Calculated properties

HSE12s run on monoclinic Cu₂InSe₂S (space group No. 9) finished: calculated E_g = 0.00 eV
r2SCAN+rVV10 run on (100) tetragonal intermetallic RuRh₃ surface (space group No. 139), film thickness 3.8 Å finished: calculated E_g = 0.00 eV
B3PW91 run on Ba3La3As2PSe3 (space group Cm) finished: calculated E_g = 1.79 eV
HSE12 run on trigonal BiSF (space group No. 156), 2D sheet, thickness of 3 layers finished: calculated E_g = 1.03 eV
r2SCAN run on (001) rutile HfO₂ surface, film thickness 4.8 Å finished: calculated E_g = 3.09 eV; vs experiment: bulk HfO2 (amorphous): band gap 5.7 eV (electron energy loss spectroscopy)
r2SCAN run on orthorhombic CdZn₂S₃ (cadmium zinc sulfide) (space group No. 44), (100) surface, film thickness 3.9 Å finished: calculated E_g = 2.95 eV
rev-vdW-DF2 run on intermetallic Ru₄RhAl₅, (110) surface slab, ~9 Å slab cut parallel to the {310} planes of the cubic parent structure finished: calculated E_g = 0.00 eV
HSE06 run on monoclinic NbMoAs₂ (niobium molybdenum arsenide) (space group No. 7) finished: calculated E_g = 0.00 eV
HISS+SOC run on monoclinic LaRuSi₂ (lanthanum ruthenium silicide) (space group No. 11), (010) surface, film thickness 4.1 Å finished: calculated E_g = 0.00 eV
MS-PBEl run on monoclinic intermetallic Au₃Ag₂In₂ (space group No. 12) finished: calculated E_g = 0.00 eV
HSEsol run on TaPt2 (space group I4/mmm), (001) surface, 12.6 Å film finished: calculated E_g = 0.00 eV
HSE06 run on (11-20) rhombohedral intermetallic CoPt₂Pd surface (space group No. 166), film thickness 6.8 Å finished: calculated E_g = 0.00 eV
HSE06 run on tetragonal intermetallic Au₃Ag₅ (space group No. 119) finished: calculated E_g = 0.00 eV
BEEF-vdW run on tetragonal VMoO₅ (vanadium molybdenum oxide) (space group No. 85) (remark: doubtful: so small a gap may close between the k-points) finished: calculated E_g = 0.09 eV; vs experiment: optical gap 0.9 eV (direct allowed extrapolation, lower of two edges, photoacoustic spectroscopy)
HSE06 run on (110) cubic intermetallic VRuRhZn surface (space group No. 216), film thickness 4.2 Å finished: calculated E_g = 0.00 eV
r2SCAN+D3(BJ) run on trigonal Nb₂Se₃ (niobium selenide) (space group No. 156), 2D sheet, thickness of 3 layers finished: calculated E_g = 0.00 eV; vs experiment: bulk Nb2Se3 (P21/m): band gap 0 eV (a metal, no gap)